Computed values

Compound  Symmetry  Case  Theory  Remark  Calculated energy band gap [eV]  experiment
MgZnSSe  P3m1  (11-20) surface, 12.1 Å film  DFT-PBE  -  2.35  -
rhombohedral AlGaIn2O6  R3, No. 146  -  r2SCANh  -  3.41  -
(11$\bar{2}$0)-oriented CuPt-ordered Ga$_{0.5}$Al$_{0.5}$As surface  -  slab thickness = 8.0 Å  DFT-PBE  -  1.10  -
TlBiF4  P-421m  -  DFT-PBEsol  -  3.60  -
Cl$_{3}$La  -  slab cut parallel to the (0001) plane, with a thickness of about 9 Å  WC  -  3.62  -
(100)-oriented AlAs$_{3}$In$_{4}$P$_{2}$ surface  I$\bar{4}$m2  slab thickness = 6.3 Å  DFT-PBEsol  -  0.33  -
O$_{6}$Si$_{2}$Sn  C222  -  DFT-PBE  -  3.18  -
ordered AlAs$_{0.5}$P$_{0.5}$  P$\bar{4}$m2  -  RPBE  -  1.38  -
(311)-oriented B$_{6}$Sr surface  Pm$\bar{3}$m  slab thickness = 6.3 Å  DFT-HSE06  -  0.00  bulk B6Sr (cubic hexaboride, Pm-3m): band gap = 1.15 eV (single crystal, ARPES)
O$_{2}$PbSn  P4mm  two-dimensional crystal, layer number N = 1  HSE06@PBE  -  3.43  -
Ba$_{4}$BrClF$_{4}$I$_{2}$  I4mm  -  HSEsol  -  5.34  -
half-Heusler ScPdSb  F-43m  -  DFT-HSE06  -  0.53  band gap = 0.23 eV
ordered Li$_{2}$Se$_{0.5}$S$_{0.5}$  P4/mmm  -  GW (G0W0 from PBE)  -  4.47  -
(11$\bar{2}$0)-oriented CGeSi surface  P3m1  slab thickness = 9.9 Å  DFT-PBEsol  -  0.00  -
hexagonal diamond Si  P63/mmc  -  PBE0@PBE  -  1.62  band gap = 1.2 eV (4-layer polytype, optical transmission)
(010)-oriented ordered GeS$_{0.5}$Te$_{0.5}$ surface  Cm  slab thickness = 13.9 Å  HSE03  doubtful: the k-points may have missed a band edge, or a crossing of bands  0.91  -
(001)-oriented Al$_{2}$Cu surface  P2/m  slab thickness = 19.6 Å  DFT-PBEsol  -  0.00  bulk Al2Cu (Al2Cu type, I4/mcm): band gap = 0 eV (a metal, no gap)
HfTa2Ge2Si4  C222  -  optB86b-vdW  -  0.00  -
(001)-oriented ClIn surface  Cmcm  slab thickness = 11.2 Å  HSE06@PBE  -  2.35  -
wurtzite CdS  P63mc  (10-10) surface, 14.6 Å film  revPBE  -  1.46  bulk CdS (P63mc): band gap = 2.45 eV (298 K)
CdHgPbSe$_{6}$Zn$_{3}$  Cm  -  RPBE  -  1.12  -
(10$\bar{1}$0)-oriented wurtzite AlAs surface  -  slab thickness = 17.4 Å  HSE06@PBE  -  2.21  bulk AlAs (F-43m): band gap = 2.16 eV (approximate)
CuTlSe2  I-42d  (110) surface, 4.1 Å film  DFT-HSE06  -  0.92  -
WMoSe3Te  Pmc21  -  HSE06@PBE  -  1.13  -